Simulation summary

Task: estimate the DFT-r2SCAN result for a (10-10)-oriented surface of LiN3Si2 in P61.
Answer: E_surf 2.26 J/m²

Task: estimate the r2SCAN+rVV10 result for FeLiSSe in I212121.
Answer: calculated smallest direct band-gap energy Eg,dir 1.37 eV

Q: What does r2SCAN+rVV10 give for wurtzite beryllium selenide in P63mc?
A: The net magnetic moment μ is 0.00 μB/atom.

Q: What does a learned potential, harmonic, on a structure that the potential relaxed and DFT didn't give for CaF2 in P6/mmm?
A: The lowest zone-center optical phonon frequency (MLIP, imaginary shown as negative) is 40 cm⁻¹, the ω_max(Γ) (MLIP, no LO-TO splitting) is 424 cm⁻¹, the MLIP-predicted frequency of the softest cell-doubling mode (negative for an unstable mode) is 27 cm⁻¹, the largest imaginary phonon frequency from a machine-learning potential (given as negative, 0 if none) is 0 cm⁻¹, the phonon ω_max (MLIP) is 492 cm⁻¹ and the ⟨ωph⟩ (ML potential) is 249 cm⁻¹.
Measurements on CaF2 (fluorite, Fm-3m) find a highest zone-centre phonon of 320 cm⁻¹ (Raman spectroscopy).